DFT results

1. orthorhombic MgHf2O5 (space group Cmcm), +0.5% biaxial strain in the (010) plane: PBEsol cell parameter a 3.955 angstrom, lattice parameter b 10.21 angstrom, lattice constant c 10.41 angstrom, ρ_calc 7.285 g/cm3, mean NN distance 2.010 angstrom, shortest Hf–neighbor distance in the first coordination shell 1.965 angstrom
2. CdHgZnSe3 (space group P3m1): PBE+D3(BJ) atomic volume 27.2 Å³/atom
3. WMo3Te8 (space group Pmm2), -1% uniaxial strain along [100]: rev-vdW-DF2 (remark: doubtful) conduction-band effective mass 0.48 m0
4. berndtite (SnS2) (space group P-3m1), +5.4% shear strain between [1-100] and [0001]: PBE+D3(BJ) mean NN distance 2.574 angstrom, shortest S–neighbor distance in the first coordination shell 2.574 angstrom, distance from sulfur to the furthest atom in its first coordination sphere 2.591 angstrom
5. beta-Ge3N4: LDA atomic volume 12.5 Å³/atom
6. tetragonal Mg17Ho2Co4 (space group I-42m): PBE E_form 0.01 eV/atom
7. tetragonal ThRu2Ge2 (space group I4/mmm): LDA electronic DOS in a window of about ±0.2 eV centered on the Fermi energy 0.487 states/eV per atom
8. tetragonal CuInSn2P4 (space group I-4), +2.4% uniaxial strain along [001]: PBE+rVV10L calculated minimum direct band gap 0.145 eV
9. trigonal AgCu2Au (space group P3m1), +2.4% biaxial strain in the (10-10) plane: PET-MAD-S 1.6 (machine-learned potential) energy relative to the unstrained structure 8.111 meV per atom, ⟨σ∥⟩ (tension positive) 3.618 GPa
10. sphalerite (ZnS): PBEsol static dielectric constant 9.0 [experiment: static permittivity 8.3 (sphalerite, at 10^12 Hz)]
11. monoclinic YLuSi2O7 (space group C2), at 1.5 GPa: PBEsol cell parameter a 6.789 angstrom, lattice parameter b 8.848 angstrom, lattice constant c 4.721 angstrom, ρ_calc 5.168 g/cm3, mean NN distance 1.738 angstrom, shortest O–neighbor distance in the first coordination shell 1.629 angstrom
12. tetragonal Fe4CoPt5 (space group P4/mmm), -1.5% uniaxial strain along [100]: PET-OMat-S (machine-learned potential) energy relative to the unstrained structure 4.086 meV per atom, uniaxial normal stress (compression negative) -6.995 GPa
13. monoclinic ordered In0.75Ga0.25P (space group Cm), -0.5% uniaxial strain along [001]: r2SCAN distance from indium to the furthest atom in its first coordination sphere 2.572 angstrom, ⟨ε⊥⟩ 0.132 %
14. trigonal VSn2S6 (space group P-3m1), at 3 GPa: rev-vdW-DF2 atomic volume 19.7 Å³/atom
15. trigonal Sn4Si4C5Ge3 (space group P3m1): PBE electronic DOS in a window of about ±0.4 eV centered on the Fermi energy 0.186 states/eV per atom
16. tetragonal TaW6 (space group I4/mmm), +0.75% biaxial strain in the (001) plane: EAM (force field) atomic volume 16.2 Å³/atom
17. tetragonal Sn5MgO6 (space group P4mm), at 4 GPa: r²SCAN+D3(BJ) atomic volume 15.7 Å³/atom
18. cubic PbS (space group Fm-3m), on the lattice of PbSe: PET-OMAD-S (machine-learned potential) B0 37 GPa [experiment: unstrained PbS (Fm-3m): bulk modulus 52 GPa]
19. shandite-type Co3Sn2S2, spins ferromagnetic: r2SCAN (remark: doubtful: it includes the strain energy of another functional's geometry) E_form -0.31 eV/atom
20. orthorhombic ordered Si0.5Ge0.5 (space group Pmma): PET-OMAD-S (machine-learned potential) lowest q = 0 optical phonon frequency ν_opt (minus sign if imaginary) 92.61 1/cm
21. hexagonal YKO2 (space group P63/mmc), at 1.5 GPa: AM05 calculated minimum direct band gap 1.429 eV
22. yavapaiite-type BaMoP2O8, +2% uniaxial strain along [001]: PBEsol+U highest spin magnetic moment among all atomic sites 1.543 μ_B [experiment: unstrained BaMoP2O8 (monoclinic yavapaiite-type, C2/m): ordered moment 1.42 μB (for Mo, 1.5 K, neutron powder diffraction)]
23. tetragonal Fe4Co5Zn3O16 (space group P-4m2): PBE+U atomic volume 10.3 Å³/atom
24. trigonal ordered Sc0.5Ga0.5N (space group P3m1), -2% biaxial strain in the (11-20) plane: PBE out-of-plane strain ε⊥ for the (11-20) orientation 1.948 %
25. orthorhombic Nb2O5 (space group Cmmm), +0.8% uniaxial strain along [100]: SevenNet-0 (machine-learned potential) atomic volume 14.5 Å³/atom [experiment: unstrained Nb2O5 (C2/c): volume 11.91 Å³/atom (diffraction)]
26. tetragonal ordered Ti0.5Zr0.5C (space group P4/mmm), on the lattice of TiTaC2: PBE B0 321 GPa
27. ZrTiO4 (space group Cmmm), -0.75% uniaxial strain along [001]: LDA energy relative to the unstrained structure 0.723 meV per atom, uniaxial normal stress (compression negative) -2.798 GPa
28. GeSiC (space group Imm2): RPBE electronic DOS in a window of about ±0.2 eV centered on the Fermi energy 0.078 states/eV per atom
29. MoCu5 (space group R-3c): PBE electronic DOS in a window of about ±0.4 eV centered on the Fermi energy 0.805 states/eV per atom
30. orthorhombic TaMo3S8 (space group Imm2), +1% uniaxial strain along [001], other dimensions held: vdW-DF (remark: doubtful) electronic DOS in a window of about ±0.4 eV centered on the Fermi energy 0.239 states/eV per atom
31. rhombohedral W3Fe (space group R-3m): r2SCAN atomic volume 14.9 Å³/atom
32. Cd2Zn2S3Se (space group Cm): Stillinger-Weber (force field) arithmetic mean of the Voigt and Reuss shear moduli 36.50 GPa, modulus of elasticity (Hill average) 93.14 GPa, Poisson's ratio (Voigt–Reuss–Hill average) 0.276, polycrystalline P-wave velocity 4.964 km s⁻¹, speed of sound (shear waves, polycrystal) 2.762 km s⁻¹, elastic Debye temperature θD 321.9 K